Calculated properties

Ba₃MoO₆ (P2₁/c)
functional: DFT (r2SCAN)
B_0: 103 GPa

CsPt4Te2 (Cmmm)
functional: DFT (r2SCAN)
magnetic moment per atom: 0.0 μB per atom

Cu₄HfTe₄ (I-42m)
functional: r2SCAN+rVV10
shear modulus: 29 GPa
modulus of elasticity: 76 GPa

Sr4Zr3O10 (Pbca)
functional: DFT (r2SCAN)
shear modulus: 73 GPa
modulus of elasticity: 187 GPa

MnAl₃₀GeO₄₈ (P1)
functional: hybrid DFT (HSE06)
computed bandgap: 4.3 eV

LiAgMgZn₃Al₂O₈ (P1)
functional: the study of doping limits (r2SCAN, against HSE06's band edges)
E_F − E_V at the p-type doping limit: 1.19 eV
n-type Fermi-level limit below E_C: 1.28 eV
lesser of the p-type doping limit above E_V and the n-type doping limit below E_C: 1.19 eV

TiTcSi (Pnma)
functional: DFT (r2SCAN)
shear modulus: 105 GPa
modulus of elasticity: 269 GPa

Li₃CdSbO₅ (P-1), point defect Hᵢ
functional: the study of a defect in DD-RSH-CAM (with r2SCAN's lattice and size correction)
H⁺ interstitial formation energy for E_F at the top of the valence band (DD-RSH-CAM, chemical potential set by H₂ gas): -3.43 eV

double perovskite tricalcium tungstate
functional: hybrid DFT (HSE06)
remark: without LO-TO splitting
top zone-centre optical mode: 830 cm-1
measured: highest zone-centre phonon = 811 cm⁻¹ (powder, Raman)

PdAlTe₂ (P2/m)
functional: r2SCAN+rVV10
cell volume per atom: 26 Å³ per atom

Ta₄BeB₇ (P6₃/mmc)
functional: DFT (r2SCAN)
computed bandgap: 0.0 eV

Ti₃SnC₂ MAX phase
functional: DFT (r2SCAN)
magnetic moment per atom: 0.0 μB per atom

NaMg₂GaTe₄ (C2/m)
functional: r2SCAN+rVV10
magnetic moment per atom: 0.0 μB per atom

AgMg₃GaTe₅ (P2₁)
functional: hybrid DFT (HSE06)
computed minimum vertical gap between the valence and conduction bands: 2.02 eV
computed band gap including spin-orbit coupling: 1.79 eV

(210) Mg₃HgTe₄ surface (P-43m)
functional: r2SCAN+rVV10
surface formation energy: 0.5 J m⁻²

Mg₃Hf₄Co₄Cu₃Sb₇ (Imm2)
functional: DFT (r2SCAN)
cell volume per atom: 19 Å³ per atom

Na₃Y₄AgSe₄S₄ (Cm)
functional: DFT (r2SCAN)
cell volume per atom: 24 Å³ per atom

Cs₂C₉ (P6/mmm)
functional: hybrid DFT (HSE06)
computed bandgap: 0.0 eV

Zn₂InSbTe₂ (Imm2)
functional: r2SCAN+rVV10
shear modulus: 23 GPa
modulus of elasticity: 60 GPa

(100) kesterite Cu₂BeSnSe₄ surface
functional: DFT (r2SCAN)
surface formation energy: 0.7 J m⁻²

B33 HfPt
functional: DFT (r2SCAN)
shear modulus: 62.6 GPa
modulus of elasticity: 169 GPa

Hg2Al2S5 (C2), (100) surface
functional: DFT (r2SCAN)
remark: perhaps lowered by a distortion
surface formation energy: 0.4 J m⁻²

SrGa₂Te₄ (P4/nbm)
functional: G0W0 with spin-orbit coupling
computed bandgap: 1.1 eV
measured: SrGa2Te4 (I4/mcm): band gap = 0.93 eV (powder, 295 K, diffuse reflectance)

Mg₄N₂S (Pnma), point defect La(Mg)
functional: a hydrogen-like model (on r2SCAN+rVV10's band mass)
remark: a hydrogen-like estimate
deepest defect level from the nearest band edge (HSE06): 0.01 eV
E_C − E_D for La (HSE06): 0.01 eV